With revPBE, we obtain for CdZnSn2O6 (space group #146) a volume of 13 Å³/atom.
Calculations on TiHfO4 (space group #65) (-0.8% equibiaxial strain in (001)) with DFT (PBEsol) yield a volume of 11 Å³/atom.
With DFT (PBEsol), we obtain for CuAlSn2O6 (space group #25) a volume of 12 Å³/atom.
Calculations on Ge5SiP6 (space group #8) (under uniaxial strain of -1.2% in the [100] direction) with PET-OMAD-S+D3(BJ) (machine-learned potential) yield a volume of 18 Å³/atom.
Calculations on SrTaNb2O6 (space group #38) (under uniaxial strain of +0.8% in the [001] direction) with SevenNet-l3i5 (machine-learned potential) yield a volume of 13 Å³/atom.
With PET-OMat-S (machine-learned potential), we obtain for TaNbN2 (space group Pmc21) a volume of 13 Å³/atom.
With DFT (PBE), we obtain for KLaHf2O6 (space group Amm2) (started as Amm2) a volume of 14 Å³/atom.
Calculations on FeCoPdNi (space group #47) with EAM (force field) yield a volume of 12 Å³/atom.
With CHGNet 0.3.0 (machine-learned potential), we obtain for Cd4HgSe5 (space group #156) (+1.2% equibiaxial strain in (0001)) a volume of 30 Å³/atom.
With GFN1-xTB (tight binding), we obtain for Ge3Si11 (space group #160) (under uniaxial strain of -0.5% in the [0001] direction) a volume of 22 Å³/atom.
Calculations on In4NPAs2 (space group #160) (under uniaxial strain of -4.5% in the [0001] direction) with MACE-MPA-0 (machine-learned potential) yield a volume of 25 Å³/atom.
Calculations on Pb2TiSnO6 (space group Pmm2) with vdW-DF-cx yield a volume of 13 Å³/atom.
Calculations on YNi4B (space group #191) (+2.4% equibiaxial strain in (10-10)) with DFT (PBEsol) yield a volume of 12 Å³/atom.
Calculations on La2SO6 (space group #15) (+1.6% equibiaxial strain in (010)) with CHGNet 0.3.0 (machine-learned potential) yield a volume of 14 Å³/atom.
With DFT (PBEsol), we obtain for Au6CdZrSe6 (space group #146) (+1.5% equibiaxial strain in (0001)) a volume of 25 Å³/atom.
Calculations on CdZn2Te3 (space group P3m1) with PET-OMAD-S (machine-learned potential) yield a volume of 30 Å³/atom.
Calculations on cadmium germanium diarsenide (CdGeAs2) (space group #39) with r2SCAN meta-GGA yield a volume of 26 Å³/atom.
With DFT (PBE), we obtain for Ga4AlAs3Sb2 (space group Cm) a volume of 26 Å³/atom.
With optB86b-vdW, we obtain for rock-salt titanium(IV) carbide (space group #225) a volume of 10 Å³/atom. Measurements on it find a volume of 10.13 Å³/atom (diffraction).
Calculations on cubic dimagnesium stannide (P = 1.5 GPa) with SCAN yield a volume of 25 Å³/atom. When Mg2Sn (Fm-3m) at ambient pressure is measured, the volume is 25.80 Å³/atom (diffraction).
Calculations on Al7P3As4 (space group C2) (+2% biaxial strain in the (001) plane) with SevenNet-l3i5 (machine-learned potential) yield a volume of 23 Å³/atom.
With DFT (PBE), we obtain for LiRhCuBi (space group #216) a volume of 17 Å³/atom.
Calculations on B2 PdAl (space group Pm-3m) (at 5 GPa) with rSCAN yield a volume of 14 Å³/atom.
Calculations on AsSbSTe2 (space group R3m) with DFT (PBEsol) yield a volume of 26 Å³/atom.
Calculations on zinc-blende copper monoiodide with GFN1-xTB (tight binding) yield a volume of 30 Å³/atom. In the lab, it shows a volume of 29.08 Å³/atom (diffraction).
With PET-OMat-S (machine-learned potential), we obtain for RuCo2NiSi8 (space group #47) (-0.75% equibiaxial strain in (001)) a volume of 13 Å³/atom.
Calculations on strontium diiodide (SrI2) (space group #225) (+1.5% equibiaxial strain in (001)) with DFT (PBE) yield a volume of 44 Å³/atom. In experiments on unstrained SrI2 (Pbca), the volume is 41.45 Å³/atom (diffraction).
With DFT-LDA, we obtain for PbSnPF (space group #38) a volume of 21 Å³/atom.
Calculations on ScCu2InO4 (space group P-3m1) (-1% biaxial strain in the (0001) plane) with r2SCAN meta-GGA yield a volume of 13 Å³/atom.
Calculations on Al2InGa3As6 (space group #157) (+1.6% equibiaxial strain in (0001)) with GFN1-xTB (tight binding) yield a volume of 24 Å³/atom.
With rev-vdW-DF2, we obtain for TiNbN2 (space group P4/mmm) a volume of 10 Å³/atom.
With r2SCAN meta-GGA, we obtain for Pb2ZrSnO6 (space group #25) (under uniaxial strain of -1.5% in the [100] direction) a volume of 14 Å³/atom.